Computed values

formula; space group; case; functional; remark; result; lab value
TiAl2; I4/mmm; -; GGA-PBE; -; volume 16.3 Å³ per atom; TiAl2 (Cmmm): volume = 16.09 Å³/atom (diffraction)
orthorhombic Rb₂Li₃NiO₄; Ibam; -; r²SCAN; -; largest local spin magnetic moment μ_spin 1.850 μB; -
MnAu2; I4/mmm; -; r²SCAN; -; "electronic DOS in a window of about ±0.2 eV centered on the Fermi energy 0.313 states/eV per atom; mean Fermi velocity ⟨vF⟩ 8.758 10⁵ m/s; spin polarisation in the vicinity of the Fermi level -12.60 %; largest local spin magnetic moment μ_spin 4.030 μB"; ordered moment = 3.6 μB (powder, for Mn, 0 K, neutron diffraction)
rhombohedral LaTi₂BiO₆; R32; -0.8% biaxial strain in the (0001) plane; r²SCAN; -; "unit-cell parameter a 5.644 Å; lattice parameter c 13.23 Å; density ρ 7.364 g/cm^3; average nearest-neighbor distance 2.087 Å; minimum first-shell coordination distance d_min of La 2.435 Å; longest La–X distance (X = first-shell neighbor) 2.769 Å"; -
tetragonal TaP₄; P4/mmm; -; GGA-PBE; -; maximum zone-centre vibrational frequency of the computational cell 438.6 cm-1; -
trigonal In₂GaAlN₄; P3m1; +1% biaxial strain in the (0001) plane; PET-MAD-S 1.6 (machine-learned potential); -; volume 13.4 Å³ per atom; -
alpha-dirhodium trioxide; -; +1.6% biaxial strain in the (0001) plane, other dimensions held; GGA-PBEsol; -; hole effective mass (harmonic mean over directions) 1.982 m_0; -
tetragonal CaCoNiP₂; I4̄m2; +2.4% uniaxial strain along [001]; GGA-PBEsol; -; "unit-cell parameter a 3.816 Å; lattice parameter c 9.580 Å; density ρ 5.229 g/cm^3; average nearest-neighbor distance 2.388 Å; minimum first-shell coordination distance d_min of Ca 2.957 Å; longest Ca–X distance (X = first-shell neighbor) 3.062 Å"; -
orthorhombic NbTiO₄; Cmmm; -; GGA-PBEsol; -; "density ρ 5.144 g/cm^3; average nearest-neighbor distance 1.982 Å; unit-cell parameter a 6.620 Å; length of lattice vector b 6.754 Å; lattice parameter c 2.956 Å; average nearest-neighbor distance at the 6-coordinate Nb site 2.021 Å"; -
monoclinic HgZn₇SeTe₇; Pm; -2% uniaxial strain along [001]; Stillinger-Weber (force field); -; "strain-induced change in total energy 2.383 meV atom⁻¹; stress along the uniaxial loading direction (positive for tension) -1.341 GPa"; -
cubic PbTaO₃; Pm3̄m; at 20 GPa; r²SCAN; -; volume 12.3 Å³ per atom; -
3R-copper indium oxide; -; -; r²SCAN; without LO-TO splitting; maximum zone-center phonon frequency (no LO-TO splitting) 669 cm-1; highest zone-centre phonon = 678 cm⁻¹ (3-layer polytype, powder, Raman)
orthorhombic PtPdSi₂; Pmc2₁; -; rSCAN; doubtful: it includes the strain energy of another functional's geometry; formation energy per atom -0.57 eV per atom; -
rhombohedral Hf₂ZrS₆; R3̄; +2% biaxial strain in the (0001) plane, other dimensions held; GW (G0W0 from PBE); -; theoretical energy gap 1.77 eV; -
rhombohedral Ru₄Sn₃Si; R3; -; GGA-PBEsol; doubtful: it includes the strain energy of another functional's geometry; formation energy per atom -0.15 eV per atom; -
tetragonal HfTiVN₃; I4mm; +1.2% biaxial strain in the (001) plane; MACE-MPA-0 (machine-learned potential); -; volume 10.4 Å³ per atom; -